First-principles data

CuAsBr4 [C2/m] was studied in DFT-PBEsol, where its computed band gap equals 0.2 eV. Experiment gives HfO2 (amorphous) at ambient pressure a band gap of 5.7 eV (electron energy loss spectroscopy). Within DFT-r2SCAN, HfO₂ [P4₂/nmc] (8 GPa) is found to have a computed band gap of 5.2 eV. Within PW91, CoIr₃ [Cmmm] (+2.25% (001) biaxial strain) is found to have a computed band gap of 0.0 eV. When GeTe (amorphous) is measured, the optical gap is 0.5 eV (300 K, photon energy where absorption coefficient is 100 cm-1, optical absorption). Within DFT-HSE06, cubic GeTe [Fm3̄m] is found to have a computed band gap of 0.4 eV. Within RPBE, Ga₂In₃N₆Sc [Cm] is found to have a computed band gap of 1.0 eV. Al2W3 [C2/m] (on the lattice of Ti2W3) was studied in PW91, where its computed band gap equals 0.0 eV. Within DFT-PBE, CNTa₂ [P3m1] (-1% (0001) biaxial strain) is found to have a computed band gap of 0.0 eV. In the lab, MgTiO3 (geikielite, R-3) at ambient pressure shows a band gap of 3.7 eV. Within GW (G0W0 from PBE), geikielite (MgTiO3) [R-3] (at 10 GPa) is found to have a computed band gap of 5.8 eV. Within DFT-PBEsol, AlBSb₂ [P4̄m2] is found to have a computed band gap of 0.0 eV. Within GLLB-SC, Cs2YAgCl6 [P4/mmm] (P4/mmm order with 33% unlike pairs) is found to have a computed band gap of 2.5 eV. Within DFT-HSE06, a 2D form of CdMg₃O₄ is found to have a computed band gap of 3.0 eV. In experiments on BaO3Ti (Pm-3m), the band gap is 3.41 eV (thermal gap from high-temperature equilibrium conductivity (above 600 C), conductivity minimum vs PO2). Within DFT-r2SCAN, cubic BaO₃Ti is found to have a computed band gap of 2.2 eV. Ca₂O₆SnTi [P4/mmm] was studied in DFT-PBEsol, where its computed band gap equals 1.8 eV. When CdTe (P63mc) is measured, the band gap is 1.47 eV (film, UV-Vis absorption). wurtzite CdTe was studied in DFT-PBE, where its computed band gap equals 0.6 eV. Mo₃Se₂Te₆W [P3m1] (+1.5% axial strain along [0001] at fixed cross-section) was studied in HSE06@PBE, where its computed band gap equals 0.8 eV. Ge₂NiPd [P4mm] was studied in DFT (LDA), where its computed band gap equals 0.0 eV.